Crystal & Space group & System & Method & Remark & Result & observed \\
\hline
Cs2AgInCl6 double perovskite & Fm-3m & +3% biaxial strain in the (001) plane & PBEsol & - & volume per atom 29.0 Å^3/atom & unstrained Cs2AgInCl6 (Fm-3m): volume = 28.68 Å³/atom (213 K, diffraction) \\
Ni₃Pt₃CoMn & P4̄m2, No. 115 & - & LDA & - & density of states N(E) averaged over approximately E_F ± 0.2 eV 1.426 states/eV per atom; max. atomic spin moment m_s 2.818 μB; spin polarization ratio near the Fermi energy 40.50 % & - \\
BiFeSc₂O₆ & R3, No. 146 & - & SevenNet-0 (machine-learned potential) & without LO-TO splitting & highest-frequency Γ mode without LO–TO splitting 609 1/cm & - \\
LiNiLa₂Sb₄ & P4̄m2, No. 115 & - & PBE & - & density of states N(E) averaged over approximately E_F ± 0.2 eV 0.420 states/eV per atom & - \\
CoPtNi2Si4 & Pm & - & GFN1-xTB (tight binding) & doubtful: it relaxed to a cell whose proportions differ from the given one's by over 8% & Hill-averaged shear modulus G_H 46.17 GPa; VRH Young's modulus 123.2 GPa; Poisson's ratio (Voigt–Reuss–Hill average) 0.334; speed of sound (longitudinal, polycrystalline) 5.080 km s⁻¹; aggregate shear-wave velocity V_S 2.535 km s⁻¹; Debye temperature from elastic constants 351.5 K & - \\
CsPbCl3 & R3m & -1% biaxial strain in the (0001) plane & PBEsol & - & volume per atom 35.4 Å^3/atom & unstrained CsPbCl3 (Pm-3m): volume = 35.22 Å³/atom (diffraction) \\
Sc₂O₃ & R3̄c, No. 167 & -2% uniaxial deformation along [11̄00] & rigid-ion Morse (force field) & - & E(ε) − E(0) 3.678 meV per atom; tension-positive uniaxial stress -5.008 GPa & - \\
BaCaTi2O6 & Fm-3m & +2% biaxial strain in the (110) plane & PET-OMAD-S (machine-learned potential) & without LO-TO splitting & highest-frequency Γ mode without LO–TO splitting 768 1/cm & - \\
C14 Al₂Hf & P6₃/mmc, No. 194 & - & r²SCAN & doubtful: the average over energy may be far from the value at the Fermi level itself, and can even change the other way & density of states N(E) averaged over approximately E_F ± 0.4 eV 0.319 states/eV per atom & - \\
ZnGeN₂ & R3m, No. 160 & - & PBE+D3(BJ) & - & bulk elastic modulus 155 GPa & - \\
ZrVS₂Se₂ & - & two-dimensional structure & PBE & - & average nearest-neighbor distance ⟨d_NN⟩ 2.488 angstrom; vertical distance between the top and bottom atoms 3.339 angstrom; lattice parameter a 3.516 angstrom; b lattice parameter 6.114 angstrom; mean Zr-site bond distance (CN = 6) 2.625 angstrom & - \\
ZrBr₂ & - & two-dimensional structure & LDA & - & E_vac − E_VBM 4.45 eV & - \\
NaCl-type BiLa & - & - & r²SCAN & - & density of states N(E) averaged over approximately E_F ± 0.2 eV 0.085 states/eV per atom & - \\
GaAlP2 & P-4m2 & on the lattice of GaAlAs2 & LDA & without LO-TO splitting & highest-frequency Γ mode without LO–TO splitting 382 1/cm & - \\
Rb2Cu3VF10 & C2/m & - & PBE+U & - & lattice parameter a 10.76 angstrom; b lattice parameter 7.522 angstrom; c 7.261 angstrom; cell angle beta (conventional cell) 121.6 deg & - \\
MoWO₆ & - & two-dimensional structure, uniaxial Δa/a_0 = -1.2%, with a the shortest lattice vector & PBE & doubtful & E_vac − E_VBM 8.19 eV & - \\
ZnCdS₂ & P3m1, No. 156 & ε_biax = +3% in the (0001) plane & PBEsol & - & theoretical E_g^dir 1.130 eV & - \\
CoRu₄ & R3̄m, No. 166 & ε_biax = +2.4% in the (0001) plane & PET-OMat-S (machine-learned potential) & - & E(ε) − E(0) 26.20 meV per atom; average of the two in-plane principal stresses (tension taken as positive) 12.42 GPa & - \\
GaIn₃NAs₃ & Pm, No. 6 & - & PET-OMAD-S (machine-learned potential) & - & volume per atom 23.2 Å^3/atom & - \\
Bi₂MnTe₄ & R3̄m, No. 166 & ε_biax = +3% in the (0001) plane & r²SCAN & - & total magnetic moment per atom 0.71 μ_B/atom & - \\
FeY₂NaO₆ & R3̄, No. 148 & +3% uniaxial deformation along [0001] & r²SCAN & - & total magnetic moment per atom 0.30 μ_B/atom & - \\
As₂GaAl₂N₅ & R3m, No. 160 & - & PBEsol & - & density of states N(E) averaged over approximately E_F ± 0.2 eV 0.363 states/eV per atom & - \\
CsYHgSe3 & Cmcm & - & PBEsol & - & volume per atom 30.5 Å^3/atom & volume = 30.65 Å³/atom (153 K, diffraction) \\
Ru₄Ge₃Si & R3, No. 146 & - & PET-MAD-S 1.6 (machine-learned potential) & - & bulk elastic modulus 155 GPa & - \\
Mo₃WHf₂N₆ & P3m1, No. 156 & pressure: 3 GPa & r²SCAN & - & volumetric strain -0.911 % & - \\
TiO₂ & Pnma, No. 62 & - & Buckingham (force field) & doubtful: it relaxed to a cell whose proportions differ from the given one's by over 8% & volume per atom 17.2 Å^3/atom & TiO2 (P42/mnm): volume = 10.41 Å³/atom (diffraction) \\
Cu₂Au & I4/mmm, No. 139 & -1% uniaxial deformation along [110] & PBEsol & - & volume per atom 13.2 Å^3/atom & - \\
W₂S₃Se & P3m1, No. 156 & - & PBE+D3(BJ) & - & theoretical E_g^dir 1.436 eV & - \\
In₅GaN₆ & P6̄m2, No. 187 & - & PET-OMat-S (machine-learned potential) & - & C44 73.99 GPa; Poisson's ratio (Voigt–Reuss–Hill average) 0.311; speed of sound (longitudinal, polycrystalline) 5.414 km s⁻¹; aggregate shear-wave velocity V_S 2.834 km s⁻¹; Debye temperature from elastic constants 384.8 K & - \\
Ge₄SSe₃ & Pm, No. 6 & pressure: 4 GPa & rev-vdW-DF2 & - & CBM effective mass 0.17 mₑ & - \\
GaSc₃N₄ & R3̄m, No. 166 & - & PBEsol & - & formation energy per atom -1.57 eV atom⁻¹ & - \\
PbCdSeTe & P3m1 & - & PBE0@PBE & - & theoretical bandgap energy 1.78 eV & - \\